formula; symmetry; case; functional; result; lab value
intermetallic LiZrNbAg; Pmm2, orthorhombic; -; SevenNet-l3i5 (machine-learned potential); volume per atom 18.4 Å^3/atom; -
Zn₄MgSeTe₄; Imm2, orthorhombic; +2.4% uniaxial strain along [001]; GGA-PBE; computed E_g (direct) 1.080 eV; -
intermetallic MnZn; Pm3̄m, cubic; -; GGA-PBE; volume per atom 13.4 Å^3/atom; volume = 14.47 Å³/atom (diffraction)
Pb₂SnHfO₆ (lead tin hafnium oxide); P4/mmm, tetragonal; -; SevenNet-0 (machine-learned potential); volume per atom 14.2 Å^3/atom; -
SrLi₂Si₂ (strontium lithium silicide); I4/mmm, tetragonal; -; r2SCAN meta-GGA; computed band gap 0.00 eV; -
CeAlGe; I41md; +3% uniaxial strain along [100], other dimensions held; GGA-PBEsol; "mean nearest-neighbour (NN) spacing 2.709 Å; shortest Al nearest-neighbour distance 2.450 Å; longest Al–neighbour distance in the first coordination sphere 2.468 Å"; -
α-cristobalite SiO₂; -; -1.5% uniaxial strain along [001]; Vashishta (force field); softest optical mode frequency at q = 0 (negative if unstable) 55.26 1/cm; -
Ge3S2Se; Immm; -; PET-OMat-S (machine-learned potential); volume per atom 21.0 Å^3/atom; -